{"compound": "InAl3O6", "space_group": "R3, #146", "system": "-1.5% biaxial strain parallel to (10-10)", "method": "DFT (PBE)", "lattice constant c [Å]": 13.26, "crystal density [g/cm^3]": 5.076, "mean NN distance [Å]": 1.896, "distance from aluminum to the closest atom in its first coordination shell [Å]": 1.858, "largest Al–ligand distance in the first coordination shell [Å]": 2.034, "out-of-plane strain normal to (10-10) [%]": 1.038}
{"compound": "TiSnO4", "space_group": "Pnc2, #30", "system": "uniaxially strained by -0.8% along [010]", "method": "DFT (PBE)", "static relative permittivity": 23}
{"compound": "SnGe3Se2S2", "space_group": "Pm, #6", "method": "rev-vdW-DF2", "electron band mass [m_0]": 0.23}
{"compound": "C14 HfAl2", "system": "+3% biaxial strain parallel to (0001)", "method": "DFT (r2SCAN)", "remark": "doubtful: the average over energy may be far from the value at the Fermi level itself, and can even change the other way", "density of states within about 0.4 eV of the Fermi energy [states/eV per atom]": 0.363}
{"compound": "Fe3Co2Ni", "space_group": "P2/m, #10", "system": "+2% biaxial strain parallel to (100)", "method": "DFT (PBE)", "average volume per atom [A^3/atom]": 12}
{"compound": "Ge3Si3N8", "space_group": "C2, #5", "method": "GLLB-SC", "computed lowest direct band-gap energy E_dir [eV]": 4.347}
{"compound": "hexaindium heptasulfide (In6S7)", "space_group": "P21/m, #11", "method": "DFT-LDA", "remark": "doubtful: it includes the strain energy of another functional's geometry", "formation energy from the elements [eV per atom]": -0.6}
{"compound": "Ta2Nb2AsBi3", "space_group": "C2, #5", "system": "-2% biaxial strain parallel to (001)", "method": "DFT (PBE)", "density of states within about 0.2 eV of the Fermi energy [states/eV per atom]": 0.253}
{"compound": "Pb2FeNbO6", "space_group": "Pmm2", "system": "spins alternating (001) planes", "experiment": "PbFe0.5Nb0.5O3 (perovskite, Cm): band gap = 2.67 eV (ceramic)", "method": "DFT (PBEsol)", "computed energy band gap [eV]": 0.0}
{"compound": "ScGa3Al4N8", "space_group": "Pm, #6", "method": "PET-MAD-S 1.6 (machine-learned potential)", "lowest zone-center optical phonon frequency (negative if imaginary) [cm⁻¹]": 118.5}
{"compound": "AlGaAs2", "space_group": "P1, #1", "method": "GFN1-xTB (tight binding)", "energy per atom referenced to the P3m1 atomic arrangement [meV atom⁻¹]": -3.149}
{"compound": "rock-salt cesium iodide", "experiment": "CsI (Pm-3m): static permittivity = 6.31 (298 K, at 1.6 kHz)", "method": "DFT-LDA", "static relative permittivity": 5}
{"compound": "Ag5PS4Cl2", "space_group": "Amm2, #38", "system": "uniaxially strained by +1% along [001]", "method": "PBE+D3", "electron band mass [m_0]": 0.24}
{"compound": "cubic strontium titanate", "experiment": "smallest direct gap = 3.75 eV (cubic perovskite, Γ-Γ)", "method": "DFT (PBEsol)", "computed lowest direct band-gap energy E_dir [eV]": 2.188}
{"compound": "Zn2SbI", "space_group": "P-6m2", "system": "at 0.5 GPa", "method": "rVV10", "computed energy band gap [eV]": 0.0}
{"compound": "Cu6SnGe", "space_group": "Pmm2, #25", "method": "DFT (PBEsol)", "density of states within about 0.2 eV of the Fermi energy [states/eV per atom]": 0.257}